First-principles data

crystal, space group, case, functional, remark, result, experimental value
K2NbRuO6, #123, -, r²SCAN, -, E_f -2.06 eV per atom, -
ZrPd2Au, #139, under 20 GPa pressure, PET-OMat-S (machine-learned potential), -, softest optical mode frequency at q = 0 (negative if unstable) 142.6 1/cm, -
W3Hg, Pm-3n, -, r²SCAN, -, volume per atom 16.7 A^3/atom, -
Zr2Si3C4Ge, #119, -, GGA-PBEsol, -, E_f 0.11 eV per atom, -
B31 NiSi, -, +2% isotropic strain within the (100) plane, HSE, -, softest optical mode frequency at q = 0 (negative if unstable) 149.0 1/cm, -
NbIrSi, #216, -, DFT-LDA, without LO-TO splitting, highest phonon wavenumber at q = 0 (without LO–TO splitting) 291 1/cm, -
In3YSb2S6, #8, -, GGA-PBEsol, without LO-TO splitting, highest phonon wavenumber at q = 0 (without LO–TO splitting) 257 1/cm, -
Zr2Fe, #63, -, optB88-vdW, -, magnetic moment per atom 0.03 Bohr magnetons per atom, -
AgZnAsO4, #82, "+1.5% (001) biaxial strain, out-of-plane dimension fixed", GGA-PBEsol, -, calculated Eg (direct) 1.385 eV, -
Zr6InGa, #200, -, GGA-PBEsol, -, incompressibility 107 GPa, -
Ca3MgPAsI2, #6, -, HSE, -, E_f -1.42 eV per atom, -
Nb6C2N, #149, -, HSE, -, volume per atom 13.6 A^3/atom, -
Ag2ZnPbTe4, #82, -, GGA-PBEsol, -, D(E) averaged from about 0.2 eV below to about 0.2 eV above EF 0.226 states/eV per atom; arithmetic mean of the Voigt and Reuss shear moduli 13.01 GPa; VRH Young's modulus 35.57 GPa; C11 55.31 GPa; C12 40.62 GPa; C13 39.13 GPa, -
Cd2HgS2Se, P1, -, DFT-LDA, -, calculated Eg (direct) 0.675 eV, -
Zr2TaSe4Te2, #12, -, r2SCAN+D3(BJ), -, volume per atom 26.4 A^3/atom, -
SnCdHgZnS4, #6, -, r²SCAN, -, arithmetic mean of the Voigt and Reuss shear moduli 7.01 GPa; VRH Young's modulus 18.90 GPa; VRH Poisson's ratio 0.349; polycrystalline longitudinal sound velocity 2.483 km/s; polycrystalline transverse sound velocity 1.197 km/s, -
MgHgZn3S5, #160, -, GGA-PBEsol, -, orientationally averaged effective hole mass (harmonic average) 0.453 m₀; arithmetic mean of the Voigt and Reuss shear moduli 24.98 GPa; VRH Young's modulus 66.84 GPa; C11 106.2 GPa; C12 49.11 GPa, -
LiZnH3, R-3c, -, GGA-PBEsol, -, me* 0.40 m₀, -
Cd5MgS4Te2, #25, -, PET-OMAD-S (machine-learned potential), -, Debye temperature ΘD from the average sound velocity 195.8 K, -
In2GaBSbP3, #25, -, HSE, -, orientationally averaged effective hole mass (harmonic average) 0.220 m₀; In2GaBSb4–In2GaBP4 mixing energy (Pmm2 endmembers as reference) 0.325 meV per atom, -
CaCu4P2, #166, -, GGA-PBEsol, without LO-TO splitting, highest phonon wavenumber at q = 0 (without LO–TO splitting) 290 1/cm, -
Nb5Ni, #65, under 20 GPa pressure, HSE, -, volume per atom 15.2 A^3/atom, Nb5Ni (Fd-3m) at ambient pressure: volume = 16.44 Å³/atom (diffraction)
Sr2BaAl, #99, -, GGA-PBEsol, without LO-TO splitting, highest phonon wavenumber at q = 0 (without LO–TO splitting) 178 1/cm, -
CsSbSTe, #160, -, WC, -, me* 0.16 m₀, -
VTa5Pt2, #115, -, GGA-PBEsol, -, softest optical mode frequency at q = 0 (negative if unstable) 66.75 1/cm, -
InGa2AsSb2, #156, -1.2% isotropic strain within the (0001) plane, r²SCAN, -, a-axis lattice constant 4.281 angstrom; c lattice constant 10.73 angstrom; ρ_calc 5.582 g/cc; average nearest-neighbor distance 2.614 angstrom; shortest As–neighbor distance in the first coordination shell 2.574 angstrom; d_max from As to its first coordination shell 2.636 angstrom, -
K2PdCl4, #123, -, optB88-vdW, doubtful, orientationally averaged effective hole mass (harmonic average) 2.552 m₀, -
KLiMgTe2, P3m1, -, vdW-DF3-opt2, -, E_f -1.08 eV per atom, -
NiAuSn, I4/mmm, +0.75% uniaxial strain along [100], GGA-PBEsol, -, calculated electronic band gap 0.00 eV, -
LiFeF4, #65, "uniaxial [100] strain of +1.6%, laterally clamped", HSE, -, highest Γ-point phonon frequency of the simulation cell 536.9 1/cm; largest on-site spin moment 4.231 Bohr magnetons; strain energy Es 1.475 meV per atom; uniaxial stress (tension positive) 2.599 GPa, -
Mg2GeO4, #121, -, rigid-ion Morse (force field), doubtful: it relaxed to a cell whose proportions differ from the given one's by over 8%, C44 44.32 GPa; VRH Poisson's ratio 0.390; polycrystalline longitudinal sound velocity 5.856 km/s; polycrystalline transverse sound velocity 2.488 km/s; Debye temperature ΘD from the average sound velocity 351.6 K, "Mg2GeO4 (olivine structure, Pnma): longitudinal speed of sound = 7.31 km/s (polycrystal, bulk density 4.038 g/cm3), transverse speed of sound = 4.4 km/s (polycrystal, bulk density 4.028 g/cm3)"
Na2CaHfTe4, #10, under 6 GPa pressure, HSE, -, d_max from Hf to its first coordination shell 2.887 angstrom; ΔV/V0 -13.35 %, -